{"formula": "Zn2STe", "sg": "P-4m2", "case": "+3.6% biaxial strain in the (001) plane, other dimensions held", "xc": "PET-OMat-S (machine-learned potential)", "strain energy Es [meV/atom]": 21.83, "half-trace of the in-plane stress tensor (compression negative) [GPa]": 3.616}
{"formula": "rocksalt common salt", "case": "+1.5% biaxial strain in the (001) plane, other dimensions held", "xc": "r2SCAN", "lowest zone-center optical phonon frequency (negative if imaginary) [cm⁻¹]": 161.3}
{"formula": "W2IrPt", "sg": "Pmm2", "xc": "PBEsol", "B0 [GPa]": 347}
{"formula": "CsCl-type CdAg", "case": "at 3 GPa", "xc": "PET-OMAD-S (machine-learned potential)", "cell volume per atom [Å³ per atom]": 17.6, "experiment": "CdAg (Pm-3m) at ambient pressure: volume 18.46 Å³/atom (diffraction)"}
{"formula": "In2GaAlAs4", "sg": "P-42m", "xc": "PBEsol", "elastic constant C33 [GPa]": 91.92, "elastic constant C44 [GPa]": 42.30, "Poisson's ratio (Voigt–Reuss–Hill average)": 0.279, "empirically predicted hardness HV [GPa]": 4.918, "longitudinal wave velocity of the polycrystalline aggregate [km s⁻¹]": 4.553, "vt (polycrystal) [km s⁻¹]": 2.522}
{"formula": "wurtzite ZnTe", "sg": "P63mc", "case": "at 3 GPa", "xc": "PBEsol", "lattice constant a [angstrom]": 4.203, "c lattice constant [angstrom]": 6.932, "D_calc [g/cm^3]": 6.044, "avg. NN distance rNN [angstrom]": 2.582, "minimum distance from Zn to its nearest neighbors [angstrom]": 2.582, "longest Zn bond length in the first coordination shell [angstrom]": 2.585, "experiment": "ZnTe (P63mc) at ambient pressure: a = 4.27, c = 6.99 Å (diffraction); ZnTe (sphalerite type, F-43m) at ambient pressure: density 5.641 g/cm³ (298 K, X-ray diffraction)"}
{"formula": "KZnP", "sg": "P-6m2", "case": "on the lattice of KZnAs", "xc": "SCAN", "hole eff. mass (directional harmonic avg.) [m_e]": 0.233}
{"formula": "B1 scandium(III) nitride", "xc": "PBE", "Poisson's ratio (Voigt–Reuss–Hill average)": 0.189, "longitudinal wave velocity of the polycrystalline aggregate [km s⁻¹]": 9.844, "vt (polycrystal) [km s⁻¹]": 6.098, "Debye temperature from elastic constants [K]": 888.5, "experiment": "Debye temperature 721 K"}
{"formula": "LiLu", "sg": "Pm-3m", "xc": "PBE+D3(BJ)", "electronic density of states near the Fermi level (within about 0.2 eV) [states/eV per atom]": 0.998, "average vF [10⁵ m/s]": 3.244, "isotropically averaged Drude plasma energy [eV]": 3.820, "bulk resistivity × MFP, directional mean [10⁻¹⁶ Ω m²]": 13.25}
{"formula": "rock-salt PbSe", "sg": "Fm-3m", "xc": "PET-OMAD-S (machine-learned potential)", "cell volume per atom [Å³ per atom]": 28.4, "experiment": "volume 28.67 Å³/atom (298 K, diffraction)"}
{"formula": "ordered In0.5Ga0.5N", "sg": "P3m1", "case": "+2.4% biaxial strain in the (0001) plane", "xc": "MACE-MPA-0 (machine-learned potential)", "strain energy Es [meV/atom]": 11.29, "half-trace of the in-plane stress tensor (compression negative) [GPa]": 5.316}
{"formula": "wurtzite aluminum monophosphide", "xc": "r2SCAN", "calculated minimum direct band gap [eV]": 2.929, "experiment": "AlP (F-43m): smallest direct gap 3.62 eV (experimental value from Madelung's handbook)"}
{"formula": "AlBaGe", "sg": "P-6m2", "xc": "r2SCAN", "cell volume per atom [Å³ per atom]": 28.5}
{"formula": "RuZr2Si", "sg": "P6_3/mmc", "xc": "PBEsol", "formation enthalpy [eV/atom]": -0.28}
{"formula": "Al3NP2", "sg": "P3m1", "case": "+1.6% biaxial strain in the (11-20) plane", "xc": "HSE06", "calculated minimum direct band gap [eV]": 0.659}
{"formula": "B2 ruthenium monoaluminide", "xc": "PET-OMAD-S (machine-learned potential)", "Poisson's ratio (Voigt–Reuss–Hill average)": 0.292, "longitudinal wave velocity of the polycrystalline aggregate [km s⁻¹]": 6.453, "vt (polycrystal) [km s⁻¹]": 3.499, "Debye temperature from elastic constants [K]": 492.4, "experiment": "Poisson's ratio 0.28 (polycrystal, experimental column of Table 8)"}